First-principles data

With r2SCAN+rVV10, we obtain for Cu3Ga2Sb3 in P3 a volume per atom of 21.8 Å³/atom.
With r²SCAN, we obtain for SnPtRh2 in Pmmn, #59 a volume per atom of 15.6 Å³/atom.
Calculations on Zn4SbSe2Br in I-42m, #121 with r²SCAN yield a volume per atom of 25.4 Å³/atom.
When Zn2GeO4 (R-3) is measured, the volume is 13.41 Å³/atom (diffraction). With r2SCAN+U, we obtain for Zn2GeO4 in I-42d, #122 a volume per atom of 12.0 Å³/atom.
Calculations on MnBeF6 in C2, #5 with r²SCAN yield a volume per atom of 12.3 Å³/atom.
Calculations on AuSbS3 in C2/m, #12 with r2SCAN+rVV10 yield a volume per atom of 23.9 Å³/atom.
Calculations on GaCuGeP3 in P2221, #17 with r2SCAN+rVV10 yield a volume per atom of 18.9 Å³/atom.
Calculations on TiY2BaO6 in Pc, #7 with r²SCAN yield a volume per atom of 13.5 Å³/atom.
Calculations on Mg2NiP2 in Cmcm with r2SCAN+rVV10 yield a volume per atom of 16.5 Å³/atom.
Calculations on CrNi2Ga2 in P-3m1 with r²SCAN yield a volume per atom of 13.8 Å³/atom.
Calculations on BiAg5SeS3 in P21, #4 with r2SCAN+rVV10 yield a volume per atom of 20.8 Å³/atom.
With r²SCAN, we obtain for Ti3MgLi2Sb2Te3 in R3m, #160 a volume per atom of 23.4 Å³/atom.